Calculated properties

Calculations on rhombohedral Na2TaNbO6 in R3, No. 146 with SevenNet-l3i5 (machine-learned potential) yield an E_f of -2.5 eV per atom.
With PBEsol, we obtain for monoclinic Zr2Nb2WRe in C2/m, No. 12 a density of 11.01 g/cm^3, a mean nearest-neighbour distance of 2.824 angstrom, a lattice constant a of 9.235 angstrom, a lattice parameter b of 5.481 angstrom, a lattice parameter c of 5.327 angstrom and a lattice parameter β (conventional cell) of 124.3 degrees.
Calculations on In4TeSeS2 in P3m1 with PET-MAD-S 1.6+D3(BJ) (machine-learned potential) yield a cell volume per atom of 29 Å³/atom.
Calculations on rhombohedral GdInN2 in R-3m, No. 166 (biaxial ε∥ = +1%, (0001) plane) with r2SCAN yield a net magnetic moment μ of 1.8 Bohr magnetons per atom.
Calculations on monoclinic Ga2Al5 in C2/m, No. 12 with PET-OMAD-S (machine-learned potential) yield a cell volume per atom of 16 Å³/atom.
Calculations on rhombohedral YGaN2 in R-3m, No. 166 with PBEsol yield a calculated minimum direct band gap of 1.917 eV.
With PET-OMAD-S (machine-learned potential), we obtain for Sb in P6/mmm an elastic stiffness coefficient c44 of 7.39 GPa, a Voigt-Reuss-Hill Poisson ratio ν_VRH of 0.395, a longitudinal wave velocity of the polycrystalline aggregate of 3.418 km s⁻¹, an isotropic aggregate VS of 1.424 km s⁻¹ and a Debye temperature (elastic) of 157.9 K. When Sb (R-3m) is measured, the Poisson's ratio is 0.33 (293 K) and the Debye temperature is 200 K (calorimetric, heat capacity Debye fit). When Sb (rhombohedral, R-3m) is measured, the longitudinal speed of sound is 3140 m/s (293 K). When Sb (α-As type, R-3m) is measured, the transverse speed of sound is 1800 m/s, or 1.8 km/s.
With HSE03, we obtain for a free-standing 2D crystal of W2MoS6 a calculated minimum direct band gap of 2.284 eV.
With PBEsol, we obtain for trigonal Zn4S3O in P3m1, No. 156 (biaxial ε∥ = -2%, (0001) plane) a strain-induced change in total energy of 7.795 meV/atom and an average in-plane stress (σxx + σyy)/2 (tensile > 0) of -3.252 GPa.
Calculations on trigonal Pd3P2S8 in P-3m1, No. 164 (-3% [1-100] uniaxial strain) with rev-vdW-DF2 yield a hole effective mass (harmonic mean over directions) of 1.172 m_0, a strain-induced change in total energy of 1.293 meV/atom and a uniaxial stress (tension positive) of -0.602 GPa.
Calculations on rhombohedral TiSiC2 in R3m, No. 160 (biaxial ε∥ = +2%, (0001) plane) with PBEsol yield a static dielectric constant ε0 of 20.
Calculations on 4H-Ge in P63/mmc (-4.5% biaxial strain in the (0001) plane) with PBE0 yield a calculated minimum direct band gap of 1.194 eV.
With PBEsol, we obtain for monoclinic NaLi3H8N4 in C2, No. 5 (under 3 GPa pressure) (remark: doubtful) a hole effective mass (harmonic mean over directions) of 3.265 m_0.
Calculations on 2H β-GaSe with PBE+D3(BJ) yield a cell volume per atom of 25 Å³/atom. In the lab, it shows a volume of 24.24 Å³/atom (diffraction).
With r2SCAN+rVV10, we obtain for orthorhombic CaSrSn2O6 in Pmm2, No. 25 (remark: doubtful) a hole effective mass (harmonic mean over directions) of 1.458 m_0.
With PBEsol, we obtain for monoclinic HfTi3O8 in C2/m, No. 12 (+1.5% [010] uniaxial strain) (remark: doubtful) an average electron effective mass of 0.90 m_0.
With PET-OMat-S (machine-learned potential), we obtain for hexagonal MnNiP in P-62m, No. 189 a cell volume per atom of 11 Å³/atom.
With r2SCAN+rVV10, we obtain for rhombohedral In3AlAs4 in R3m, No. 160 ((0001) plane strained biaxially by -2.4%, remaining dimensions unchanged) a calculated VBM–CBM gap of 0.7 eV.
With PBEsol, we obtain for KLiNb2O6 in R32 a cell volume per atom of 12 Å³/atom.
With r2SCAN+D3(BJ), we obtain for CuPt-type InAlP2 a calculated VBM–CBM gap of 1.7 eV. Experimentally, Al0.5In0.5P (alloy, F-43m) has a smallest direct gap of 2.61 eV (film, 6e+17 carriers per cm³, p-type cladding layer in laser structure, photoreflectance).
Calculations on zabuyelite (Li2CO3) in C2/c (-1.5% biaxial strain in the (100) plane) with HSE06@PBE yield a calculated minimum direct band gap of 7.410 eV. Measurements on unstrained Li2CO3 (C2/c) find an optical gap of 7.5 eV (roughly, between 7.1 and 7.6 eV by the onset's assumed shape, at 295 K, by reflection electron energy loss spectroscopy).
With PBE, we obtain for monoclinic Ag2PbO2 in C2/c, No. 15 (-1% [100] uniaxial strain) a calculated minimum direct band gap of 1.672 eV.
With PBE, we obtain for trigonal MoSeTe in P3m1, No. 156 (biaxial ε∥ = -0.75%, (0001) plane) a calculated VBM–CBM gap of 0.3 eV.
With PBEsol, we obtain for a sheet of Mg2IBr3 an average electron effective mass of 0.32 m_0.
Calculations on orthorhombic TiW2NbO8 in Pmmm, No. 47 (+3% [010] uniaxial strain) with r2SCAN yield a longest center-to-vertex distance in the W coordination polyhedron of 2.050 angstrom and a mean transverse normal strain of -0.624 %.
With PBEsol, we obtain for Cu3Mn3PSb2 in P3m1 a density of states within about 0.2 eV of the Fermi energy of 0.510 states/eV per atom, a spin polarization near the Fermi level of -26.80 % and a maximum site-projected spin moment of 3.912 Bohr magnetons.
With PBEsol, we obtain for rhombohedral Fe2CO in R-3m, No. 166 (ferromagnetic configuration) a net magnetic moment μ of 1.0 Bohr magnetons per atom.
Calculations on paraelectric LiTaO3 (under 12 GPa pressure) with AM05 yield a hole effective mass (harmonic mean over directions) of 0.706 m_0.
Calculations on vacancy-ordered double perovskite Cs2TeCl6 with revPBE yield an average electron effective mass of 0.67 m_0.
With PBE+D3(BJ), we obtain for trigonal In4Te2SeS in P3m1, No. 156 a lowest ω_opt(Γ) (< 0 if imaginary) of 17.71 cm^-1.
With PBE, we obtain for rhombohedral Co3NiSi4 in R3, No. 146 (biaxial ε∥ = +2%, (11-20) plane) a calculated VBM–CBM gap of 0.0 eV.
Calculations on monoclinic In4Ga3ScN8 in Pm, No. 6 with GFN1-xTB (tight binding) yield a polycrystalline shear modulus in the Voigt-Reuss-Hill approximation of 30.18 GPa and a VRH-averaged elastic modulus E of 81.17 GPa.